Formula & Symmetry & Case & Theory & Remark & Result & observed \\
\hline
Cu2Cr3VS8 & R-3m & - & DFT-PBEsol & - & bulk elastic modulus 105 GPa & - \\
Ba2Fe2OSe2Cl2 & I4/mmm, tetragonal & - & CHGNet 0.3.0 (machine-learned potential) & - & second-order elastic constant C44 16.74 GPa; Voigt-Reuss-Hill Poisson ratio ν_VRH 0.374 & - \\
TaMoCo6 & I4mm, tetragonal & - & SevenNet-0 (machine-learned potential) & - & VRH shear modulus G 59.91 GPa; Young's modulus E in the Hill approximation 166.1 GPa; second-order elastic constant C11 294.1 GPa; second-order elastic constant C12 230.3 GPa; second-order elastic constant C13 214.6 GPa; second-order elastic constant C33 289.1 GPa & - \\
CH7Ga3O & P-1, triclinic & - & r2SCAN+D3(BJ) & - & volume per atom 14 Å³ per atom & - \\
LuCu6N8 & Fm-3m, cubic & with the lattice vectors of LuCu6O8 & DFT-r2SCAN & - & second-order elastic constant C44 37.33 GPa; max. atomic spin moment ms 0.371 Bohr magnetons; Voigt-Reuss-Hill Poisson ratio ν_VRH 0.380; longitudinal wave velocity of the polycrystalline aggregate 5.622 km/s; polycrystalline shear wave velocity 2.475 km/s; θD^el 355.0 K & - \\
NiCu5 & R32, rhombohedral & - & optB88-vdW & - & calculated energy gap 0.0 eV & - \\
TiSn2S6 & R-3, rhombohedral & - & r2SCAN+D3(BJ) & - & volume per atom 22 Å³ per atom & - \\
Ti2MnF9 & P-3m1, trigonal & - & PBEsol+SOC & - & net magnetic moment μ 0.5 μB/atom & - \\
C10H4Br2N4S4 & P2_1/c, monoclinic & pressurized to 2 GPa & rVV10 & - & directionally averaged hole effective mass (harmonic mean) 1.123 m_0 & - \\
V7Ag & Im-3m, cubic & - & DFT-PBEsol & - & Voigt-Reuss-Hill Poisson ratio ν_VRH 0.356; longitudinal wave velocity of the polycrystalline aggregate 6.173 km/s; polycrystalline shear wave velocity 2.918 km/s; θD^el 412.0 K & - \\
Mn2Rh3As & P-3m1, trigonal & - & PET-OMat-S (machine-learned potential) & - & volume per atom 14 Å³ per atom & - \\
FeNiF6 & R-3, rhombohedral & pressurized to 2 GPa & DFT-PBEsol & - & density of states N(E) averaged over approximately EF ± 0.2 eV 0.251 states/eV per atom; degree of spin polarisation around EF 67.67 %; max. atomic spin moment ms 3.490 Bohr magnetons & - \\
Ge3S4Te2 & P3m1, trigonal & +1% biaxial strain parallel to (0001) & r2SCAN+rVV10 & - & density of states N(E) averaged over approximately EF ± 0.2 eV 0.502 states/eV per atom & - \\
CaCu2As2 & P4/nmm, tetragonal & - & SevenNet-0 (machine-learned potential) & - & heat of formation -0.5 eV atom⁻¹ & - \\
SrCaS2O8 & R-3, rhombohedral & +0.8% strain applied along the [0001] axis & DFT-HSE06 & - & calculated smallest direct gap 8.043 eV; directionally averaged hole effective mass (harmonic mean) 2.800 m_0; strain energy 0.033 meV atom⁻¹; stress along the uniaxial loading direction (positive for tension) 0.378 GPa & - \\
InSbSe2 & P4/mmm & - & DFT-r2SCAN & - & heat of formation -0.3 eV atom⁻¹ & - \\
Mg2MnCdSeTe3 & Pm, monoclinic & - & DFT-r2SCAN & not the ground state & directionally averaged hole effective mass (harmonic mean) 0.459 m_0; max. atomic spin moment ms 4.416 Bohr magnetons & - \\
rock-salt ScSe & Fm-3m & -1.5% biaxial strain in the (111) plane & rSCAN & - & density of states N(E) averaged over approximately EF ± 0.2 eV 0.592 states/eV per atom; mean Fermi velocity ⟨vF⟩ 6.604 10⁵ m/s; strain energy 3.563 meV atom⁻¹; average in-plane normal stress (+ tensile, − compressive) -1.686 GPa & - \\
InSnCrCl6 & P3, trigonal & - & PBEsol+DMFT & - & largest screened d-shell local moment in the paramagnetic phase 3.058 Bohr magnetons; max. d-shell μ_inst 3.212 Bohr magnetons & - \\
PuRh2Si2 & I4/mmm & +3% biaxial strain in the (100) plane & DFT-PBEsol & not the ground state & density of states N(E) averaged over approximately EF ± 0.2 eV 1.615 states/eV per atom; degree of spin polarisation around EF 72.52 %; max. atomic spin moment ms 5.047 Bohr magnetons; strain energy 21.72 meV atom⁻¹; average in-plane normal stress (+ tensile, − compressive) 6.858 GPa & - \\
NaHg & Pmma & at 4 GPa, started as Pmma & DFT-r2SCAN & - & density of states N(E) averaged over approximately EF ± 0.4 eV 0.343 states/eV per atom & - \\
kesterite Cu2ZnSnSe4 & - & +1.5% biaxial strain parallel to (110) & DFT-r2SCAN & - & volume per atom 24 Å³ per atom & unstrained Cu2ZnSnSe4 (I-42m): volume 22.93 Å³/atom (diffraction) \\
Li2CdSiTe4 & I-42m, tetragonal & - & DFT-PBEsol & without LO-TO splitting & ω_max(Γ) 378 1/cm & - \\
KAlSe2 & C2/c, monoclinic & - & DFT-PBEsol & - & calculated smallest direct gap 2.679 eV & - \\
A-type Y2O3 & P-3m1, trigonal & -3.6% [1-100] uniaxial strain, lateral dimensions fixed & DFT-r2SCAN & - & effective mass of electrons 0.80 m_0 & - \\
low-temperature orthorhombic La2CuO4 & - & -3% biaxial strain parallel to (001) & DFT-r2SCAN & - & longest center-to-vertex distance in the La coordination polyhedron 2.662 Å; out-of-plane strain ε⊥ for the (001) orientation 3.800 % & - \\
CrMoO6 & P4/mmm, tetragonal & pressurized to 2.5 GPa & DFT-r2SCAN & - & density of states N(E) averaged over approximately EF ± 0.2 eV 0.445 states/eV per atom & - \\
Tl2NaSmCl6 & Fm-3m, cubic & - & PET-OMat-S (machine-learned potential) & - & volume per atom 32 Å³ per atom & - \\
Sn5S2Se2Te & R3m, rhombohedral & pressurized to 2 GPa & DFT-PBEsol & doubtful & min. Sn–1NN distance 2.856 Å & - \\
Sr2LuBiO6 & C2/m, monoclinic & +0.8% biaxial strain parallel to (010) & DFT-HSE06 & - & unit cell dimension a 10.26 Å; cell parameter along the b axis 5.884 Å; cell length c 5.975 Å; calculated density 7.380 g/cm^3; mean NN distance 2.189 Å; min. Lu–1NN distance 2.198 Å & - \\
NiCu4Al2 & R-3m, rhombohedral & +0.8% strain applied along the [11-20] axis & DFT-r2SCAN & - & density of states N(E) averaged over approximately EF ± 0.2 eV 0.355 states/eV per atom; strain energy 0.212 meV atom⁻¹; stress along the uniaxial loading direction (positive for tension) 0.853 GPa & - \\
Ag3In2 & P-3m1, trigonal & - & DFT-r2SCAN & - & volume per atom 21 Å³ per atom & - \\